Calculated properties

At the PET-OMat-S (machine-learned potential) level, tetragonal RuNiSi₂ in No. 123 (P = 6 GPa) (remark: without LO-TO splitting) shows a highest optical phonon frequency at Γ of 452 cm^-1. According to DFT-PBEsol, β-BaCu₂S₂ ([100] axis strained by +2%, remaining dimensions unchanged) (remark: without LO-TO splitting) has a highest optical phonon frequency at Γ of 294 cm^-1. According to PET-OMat-S (machine-learned potential), IrCo3GeSi3 in R3 (at 5 GPa) (remark: without LO-TO splitting) has a highest optical phonon frequency at Γ of 407 cm^-1. According to DFT-PBE, WZ InP (+0.8% strain applied along the [11̄00] axis) (remark: without LO-TO splitting) has a highest optical phonon frequency at Γ of 315 cm^-1. As measured, InP (F-43m) has a highest zone-centre phonon of 304 cm⁻¹ (at room temperature, by Raman scattering, on a single crystal). According to PET-OMAD-S (machine-learned potential), Lu in P63/mmc (-2.25% uniaxial strain along [0001], other dimensions held) (remark: without LO-TO splitting) has a highest optical phonon frequency at Γ of 122 cm^-1. At the DFT-PBEsol level, tetragonal NiAl₇ in No. 139 ((001) biaxial strain, ε = +3.6%) (remark: without LO-TO splitting) shows a highest optical phonon frequency at Γ of 345 cm^-1. According to PET-OMat-S (machine-learned potential), CdCo2O3 in P3m1 (remark: not the ground state; without LO-TO splitting) has a highest optical phonon frequency at Γ of 549 cm^-1. At the DFT-PBE level, beta-Sn in No. 141 ([110] axis strained by -2.4%, remaining dimensions unchanged) (remark: without LO-TO splitting) shows a highest optical phonon frequency at Γ of 130 cm^-1. Measurements on unstrained Sn (beta-Sn, body-centred tetragonal, I41/amd) find a highest zone-centre phonon of 125.1 cm⁻¹ (300 K, Raman scattering).